Sc₃S₂ (R-3m, No. 166) by DFT-LDA => elastic stiffness constant C33 167.8 GPa, elastic stiffness constant C44 52.57 GPa, νH 0.281, polycrystalline longitudinal sound velocity 6.751 km/s, vt (polycrystal) 3.724 km/s, ΘD (elastic) 468.9 K
Ba₂SrIn (P4/mmm, No. 123) by hybrid DFT (HSE06) => bulk elastic modulus 14 GPa
Bi₂Se₂IBr (Pm, No. 6), [001] axis strained uniaxially by +1.6% by r2SCAN+D4 => average volume per atom 34.4 Å³ per atom
K₂HSBr (P2₁/m, No. 11) by DFT (r2SCAN) => static εr 5.3
TaRhCu₄ (F-43m, No. 216) by PET-OMat-S (machine-learned potential) => lowest zone-center optical phonon frequency (negative if imaginary) 99.78 cm-1
Al₃BSb₄ (Amm2, No. 38) by SevenNet-0 (machine-learned potential) => average volume per atom 26.6 Å³ per atom
ZnN₂F₂ (C2/m, No. 12), 2 GPa by DFT-LDA => calculated E_gap 4.86 eV
NbV₃Ni₈ (Immm, No. 71) by CHGNet 0.3.0 (machine-learned potential) => average volume per atom 12.0 Å³ per atom
Ir₂CuAl (P4/mmm, No. 123) by MS-PBEl => density of states N(E) averaged over approximately EF ± 0.2 eV 0.921 states/eV per atom, average electron speed at the Fermi level 3.139 10⁵ m/s
ZrCrAu₈ (P4/m, No. 83) by DFT-LDA => density of states N(E) averaged over approximately EF ± 0.2 eV 0.416 states/eV per atom, maximum local spin moment 3.380 μB
AgTlS (Pnma, No. 62) by mBJ => calculated direct band gap 0.952 eV
ZrZnGa₂ (P4/mmm, No. 123), 1.5 GPa by DFT (PBEsol) => lowest zone-center optical phonon frequency (negative if imaginary) 125.8 cm-1
ScAl2N3 (P3m1), at 16 GPa by GLLB-SC => calculated E_gap 5.41 eV
2H-WS2 (P63/mmc) by PET-OMAD-S+D3(BJ) (machine-learned potential) => direction-averaged lattice contribution to the thermal conductivity at 300 K 120.6 W m⁻¹ K⁻¹, κL perpendicular to c at 300 K 177.4 W m⁻¹ K⁻¹, c-axis phonon thermal conductivity κph at T = 300 K 7.064 W m⁻¹ K⁻¹, average lattice thermal conductivity of the isotopically pure crystal at 300 K 155.0 W m⁻¹ K⁻¹ [measured: thermal conductivity 53 W/(m K) (bilayer), thermal conductivity 124 W/(m K) (in the basal plane, 295 K), thermal conductivity 1.7 W/(m K) (along c, 295 K)]
ZnHg4STe4 (Imm2) by PET-MAD-S 1.6 (machine-learned potential) => polycrystalline shear modulus in the Voigt-Reuss-Hill approximation 14.49 GPa, E_Hill 39.14 GPa, νH 0.351, polycrystalline longitudinal sound velocity 2.932 km/s, vt (polycrystal) 1.405 km/s, ΘD (elastic) 148.3 K
AgPd₃Al₃ (Imm2, No. 44) by PET-OMAD-S (machine-learned potential) => bulk elastic modulus 130 GPa
AlBN2 (Pmc21), +1% biaxial strain in the (001) plane, other dimensions held by DFT (r2SCAN) => average nearest-neighbor distance ⟨dNN⟩ 1.670 Å, d_min(B–first shell) 1.564 Å, longest center-to-vertex distance in the B coordination polyhedron 1.704 Å
LiCaP (P-62m, No. 189) by DFT (PBEsol) => enthalpy of formation -1.06 eV per atom
Sr₂LaFeO₆ (Fm-3m, No. 225) by hybrid DFT (HSE06) (remark: not the ground state; doubtful: two programs disagree under PBEsol) => calculated E_gap 2.34 eV
BaCaPd (P2₁/m, No. 11) by DFT-LDA => density of states N(E) averaged over approximately EF ± 0.2 eV 0.482 states/eV per atom
W₃Cr₅ (P4/mmm, No. 123) by PET-OMat-S (machine-learned potential) => average volume per atom 13.4 Å³ per atom
GaSnSe₃ (P-31m, No. 162), (0001) in-plane biaxial strain of +1.5% by rVV10 (remark: without LO-TO splitting) => maximum zone-center phonon frequency (no LO-TO splitting) 208 cm-1
CsHO (Cmc21) by r2SCAN+D3(BJ) (remark: without LO-TO splitting) => maximum zone-center phonon frequency (no LO-TO splitting) 3602 cm-1
NaHgSe (C2/m) by DFT (PBEsol) => calculated E_gap 1.24 eV
CsRbHg₂Bi₂ (P4mm, No. 99) by DFT (r2SCAN) => enthalpy of formation -0.33 eV per atom
Zr₂CuHg (P4/mmm, No. 123) by DFT-LDA => density of states N(E) averaged over approximately EF ± 0.2 eV 0.952 states/eV per atom, average electron speed at the Fermi level 4.251 10⁵ m/s
Pb₂CdO₂Cl₂ (C2/m, No. 12) by r2SCAN+rVV10 => mean interatomic distance between lead and its 3 nearest neighbouring atoms 2.323 Å
In₅AlN₄As₂ (P3m1, No. 156) by HISS => density of states N(E) averaged over approximately EF ± 0.4 eV 0.087 states/eV per atom
alpha-cristobalite silicon(IV) oxide by DFT (PBEsol) (remark: doubtful) => linear thermal expansion coefficient parallel to the c axis at 300 K 40.74 ppm/°C [measured: linear thermal expansion coefficient 52.7 10⁻⁶/K (low cristobalite, along c, 301 to 491 K)]
Ca₂ZnO₃ (P-3m1, No. 164) by DFT (PBEsol) => direction-averaged optical dielectric constant 4.322, static refractive index n(0) averaged over directions 2.079, extraordinary minus ordinary refractive index -0.046
stannite Cu₂HgGeS₄ by vdW-DF-C09 => lowest zone-center optical phonon frequency (negative if imaginary) 42.48 cm-1
Sr₂In₂O₂Te₃ (C2/m, No. 12) by r2SCAN+D4 => hole effective mass (harmonic mean over directions) 0.340 m_e